Calculated properties

NbCr2Si6 (space group No. 21), +1% biaxial strain in the (001) plane by PBEsol → density of states N(E) averaged over approximately EF ± 0.2 eV 0.425 states/eV per atom, E_strain 3.168 meV per atom, ⟨σ∥⟩ (tension positive) 3.943 GPa
ditungsten nitride (space group No. 162), +2% biaxial strain in the (0001) plane by r2SCAN → density of states N(E) averaged over approximately EF ± 0.2 eV 0.440 states/eV per atom
rock-salt lanthanum arsenide, -1% biaxial strain in the (001) plane by PBEsol (remark: doubtful) → density of states N(E) averaged over approximately EF ± 0.2 eV 0.120 states/eV per atom
Ga3N2As (space group No. 44) by PBE → density of states N(E) averaged over approximately EF ± 0.2 eV 0.048 states/eV per atom
ordered CoGa0.5Al0.5 (space group No. 123), +3% uniaxial strain along [110] by PBEsol → density of states N(E) averaged over approximately EF ± 0.2 eV 0.542 states/eV per atom, average electron speed at the Fermi level 2.513 10⁵ m/s, E_strain 8.562 meV per atom, longitudinal stress in uniaxial tension (+) or compression (−) 8.142 GPa
ω-hafnium by LDA → density of states N(E) averaged over approximately EF ± 0.2 eV 0.804 states/eV per atom, average electron speed at the Fermi level 3.859 10⁵ m/s, arithmetic mean of the Voigt and Reuss shear moduli 63.20 GPa, E_Hill 162.0 GPa, C11 218.2 GPa, C12 90.60 GPa; vs expt.: Hf (hcp, P63/mmc): shear modulus = 56 GPa (polycrystal, 298 K), Young's modulus = 141 GPa
Mg2Mn2SSeTe2 (space group P4mm) by LDA (remark: not the ground state) → density of states N(E) averaged over approximately EF ± 0.2 eV 0.166 states/eV per atom, spin polarisation near the Fermi level -3.45 %, highest spin magnetic moment among all atomic sites 4.787 μ_B
Ni2Al3 (space group No. 164), on the lattice of Pt2Al3 by r2SCAN → density of states N(E) averaged over approximately EF ± 0.2 eV 0.269 states/eV per atom
copper by LDA → density of states N(E) averaged over approximately EF ± 0.2 eV 0.276 states/eV per atom, average electron speed at the Fermi level 11.55 10⁵ m/s, arithmetic mean of the Voigt and Reuss shear moduli 59.96 GPa, E_Hill 163.2 GPa, C11 233.1 GPa, C12 177.4 GPa; vs expt.: shear modulus = 45 GPa (fcc), Young's modulus = 117 GPa (hard temper), C11 = 170 GPa (fcc, single crystal, listed beside 0 K calculations), C12 = 123 GPa (fcc, single crystal, 298 K)
Ni4SiGe3 (space group Pm), -2.4% biaxial strain in the (100) plane, other dimensions held by PBE → density of states N(E) averaged over approximately EF ± 0.2 eV 0.273 states/eV per atom
PtZnSi (space group No. 216) by SCAN → density of states N(E) averaged over approximately EF ± 0.2 eV 0.371 states/eV per atom, average electron speed at the Fermi level 10.51 10⁵ m/s
germanium carbide (space group No. 8), -1.2% uniaxial strain along [010] by GFN1-xTB (tight binding) → density of states N(E) averaged over approximately EF ± 0.2 eV 0.170 states/eV per atom, E_strain 1.605 meV per atom, longitudinal stress in uniaxial tension (+) or compression (−) -3.210 GPa
W3Mo (space group P2/m), +4.5% shear strain between [001] and [010] by PBEsol (remark: doubtful: the differences between the cells may be largely numerical noise or rounding) → density of states N(E) averaged over approximately EF ± 0.2 eV 0.477 states/eV per atom, average electron speed at the Fermi level 7.439 10⁵ m/s
ordered Ta0.2Nb0.8C (space group No. 166), +4.5% biaxial strain in the (0001) plane, other dimensions held by LDA (VWN) (remark: doubtful: the k-mesh, or the interpolation on it, may be too coarse) → density of states N(E) averaged over approximately EF ± 0.2 eV 0.439 states/eV per atom
ScTiN2 (space group No. 59) by PBEsol → density of states N(E) averaged over approximately EF ± 0.2 eV 0.300 states/eV per atom
LiBSTe (space group No. 25) by PBE+D3(BJ) → density of states N(E) averaged over approximately EF ± 0.2 eV 0.164 states/eV per atom, average electron speed at the Fermi level 9.908 10⁵ m/s
CsCl-type LiAg (space group Pm-3m) by PBEsol+U → density of states N(E) averaged over approximately EF ± 0.2 eV 0.300 states/eV per atom
TiSTe, atomically thin sheet, +1.5% uniaxial strain in its plane, at right angles to a shortest lattice vector by PBEsol → density of states N(E) averaged over approximately EF ± 0.2 eV 0.297 states/eV per atom, E_strain 1.114 meV per atom, in-plane uniaxial stress (+ tensile, − compressive) 0.897 N/m
selenium (space group No. 12), at 3 GPa by PBE (remark: doubtful) → density of states N(E) averaged over approximately EF ± 0.2 eV 0.170 states/eV per atom
Bi2TiAlO6 (space group No. 225) by r2SCAN (remark: doubtful) → density of states N(E) averaged over approximately EF ± 0.2 eV 0.348 states/eV per atom
indium antimonide (space group No. 166) by LDA → density of states N(E) averaged over approximately EF ± 0.2 eV 0.566 states/eV per atom, average electron speed at the Fermi level 11.80 10⁵ m/s
KPdIn (space group No. 216), at 3 GPa by PBE+rVV10L → density of states N(E) averaged over approximately EF ± 0.2 eV 0.512 states/eV per atom
La2RuAlO6 (space group No. 123) by PBE → density of states N(E) averaged over approximately EF ± 0.2 eV 0.291 states/eV per atom, spin polarisation near the Fermi level -24.19 %, highest spin magnetic moment among all atomic sites 0.515 μ_B
bcc cobalt by r2SCAN → density of states N(E) averaged over approximately EF ± 0.2 eV 0.900 states/eV per atom, average electron speed at the Fermi level 5.102 10⁵ m/s, spin polarisation near the Fermi level -72.51 %, highest spin magnetic moment among all atomic sites 1.967 μ_B; vs expt.: Co (Im-3m): ordered moment = 1.7 μB (film, for Co)